Calculated properties

simple cubic Si, under an applied pressure of 10 GPa by LAK -> volume 14.7 Å³ per atom [experimental value: Si (Fd-3m) at ambient pressure: volume 20.02 Å³/atom (diffraction)]
Y₁₀Ge₃Si₃ in P6̄2m by PBE -> volume 24.9 Å³ per atom